DFT results

| compound | symmetry | system | theory | result | expt. |
|---|---|---|---|---|---|
| ordered Mg0.5Hg0.5O | R-3m | - | r2SCAN | ρ_calc 8.00 g/cm³; energy relative to competing phases -2 meV per atom; cohesive energy 3.65 eV/atom | - |
| Fe2O5Ti | C2/c | - | derived from displacements and Berry phases for the dielectric response (r2SCAN+U) | mean polar phonon frequency 143 1/cm | - |
| Ti4RuOs3 | Im-3m | - | r2SCAN | ρ_calc 12.29 g/cm³; energy relative to competing phases 1 meV per atom; cohesive energy 6.99 eV/atom; electronic density of states at the Fermi level N(EF) 0.18 per eV per atom | - |
| Cu2HgSe4Si | Pmn21 | (110) facet | r2SCAN | surface energy σ 0.2 J/m^2 | - |
| K2Ba4Zn5Sn29 | R3m | - | r2SCAN+rVV10 | magnetization M 0.0 μB/atom | - |
| Na3O4Ta | P2/c | - | r2SCAN+rVV10 | modulus of rigidity 55 GPa; elastic modulus 136 GPa | - |
| As4Cs2P3Tl | Cc | (11-1) facet | r2SCAN+rVV10 | surface energy σ 0.2 J/m^2 | - |
| Al2GeO5 | Cmcm | - | TASK | calculated offset of the lowest direct gap above the band gap from the TASK meta-GGA 0.00 eV | - |
| Hf2O16Ta2ZnZr3 | P-1 | - | r2SCAN | incompressibility 205 GPa | - |
| K2NaS2SbSe2 | Fmm2 | - | r2SCAN+rVV10 | total (electronic + ionic) dielectric constant 8 | - |
| La2Y | P63/mmc | - | PBEsol with the coupling to phonons | Sommerfeld coefficient 31.16 mJ/(mol K²) | - |
| Cu2Se3Ti | C222 | temperature: 600, bands: hse06, carriers: holes, doping: 19 | AMSET without the carriers' screening of phonons (r2SCAN's bands fitted to HSE06's, with spin-orbit coupling) | AMSET-predicted Seebeck coefficient α at nh = 10¹⁹ cm⁻³ and T = 600 K 543 μV/K; AMSET power factor S²σ at optimal hole doping at 600 K 10.2 μW/(cm K²); AMSET best-axis power factor S²σ at optimal hole doping at 600 K 18.2 μW/(cm K²); AMSET peak σS² along the most favorable axis divided by σS² along the least favorable axis at equal p-type doping and 600 K 2.9; p-type zT_max at 600 K for an assumed κ_lat 0.46 | - |
| Hf(SeO3)2 | R-3 | - | DD-RSH-CAM with spin-orbit coupling | calculated band gap Eg 7.1 eV | - |
| C3Cl2Nb4 | P-3m1 | - | r2SCAN+rVV10 | volume 14 Å^3/atom | - |
| CdP2 | I4122 | - | r2SCAN+rVV10 | volume 22 Å^3/atom | CdP2 (Pna21): volume = 23.07 Å³/atom (diffraction) |
| NiPd3Si4 | P21/m | - | linear response in r2SCAN | λ 0.35 | - |